Simulation summary

At the HSE06+BSE level, Ba3SrO4 in Pm-3m (+1.5% shear strain between [110] and [001]) shows an index of refraction at 589 nm (excitons included) of 2.074.

According to HISS, MgGa5 in R32 has a computed electronic band gap of 0.00 eV.

At the DFT-PBEsol level, CoFeO3 in R3c, #161 (same cell size and shape as TiFeO3) shows a largest on-site spin moment of 3.474 μB.

According to DFT-PBEsol, Ca3MgCu2 in P4/mmm, #123 (-1% (100) biaxial strain) has an atomic volume of 23.9 Å^3/atom.

According to PBEsol on HSE06 bands + SOC, ScInAl2N4 in P2/m has an isotropically averaged electron mobility μe at 300 K of 136.8 cm²/(V s) and a μh (300 K, directional average) of 87.43 cm²/(V s).

At the DFT-PBEsol level, chalcopyrite NaPN2 in I-42d, #122 (remark: without LO-TO splitting) shows a maximum zone-center phonon frequency (no LO-TO splitting) of 1087 cm⁻¹.

At the vdW-DF3-opt1 level, NiAs-type TiSe (+2% (11-20) biaxial strain) shows an atomic volume of 17.1 Å^3/atom. In experiments on unstrained TiSe (P63/mmc), the volume is 17.06 Å³/atom (diffraction).

At the DFT-PBEsol level, AgHg2InSe2S2 in Cm (remark: without LO-TO splitting) shows a maximum zone-center phonon frequency (no LO-TO splitting) of 280 cm⁻¹.

According to HSE06@PBE, antifluorite K2S (uniaxial strain ∥ [111]: +2%) has a computed smallest valence-to-conduction band gap at the same k-point of 3.517 eV.

According to GW (G₀W₀@HSE06), Sr3SSe2 in P-3m1, #164 has a computed electronic band gap of 4.07 eV.

At the DFT (r2SCAN) level, Rb3NaAuICl2 in Pm, #6 ([100]–[010] shear strain: +2.25%) shows a computed electronic band gap of 3.39 eV.

According to r2SCAN+D3(BJ), Hg3As2BrCl in P1 has a mh* (harmonic average over directions) of 0.288 m_e, a maximum zone-centre vibrational frequency of the computational cell of 262.4 cm⁻¹ and a mixing energy relative to Hg3As2Cl2 and Hg3As2Br2 in the P-1 structure of 1.596 meV atom⁻¹.

According to HISS+SOC, BaCaMg in I4mm (on the lattice of BaCaZn) has a computed electronic band gap of 0.00 eV.

According to HISS, As4Se4Br3Cl in Cm, #8 has a computed electronic band gap of 1.79 eV.

According to rigid-ion Morse (force field), ordered Mg0.75Zn0.25O in Pm-3m, #221 (uniaxial strain ∥ [111]: -3%) has an atomic volume of 9.3 Å^3/atom.

At the SG4 level, Ga3AlN3Sb in P3m1, #156 shows a density of states within about 0.2 eV of the Fermi energy of 0.175 states/eV per atom.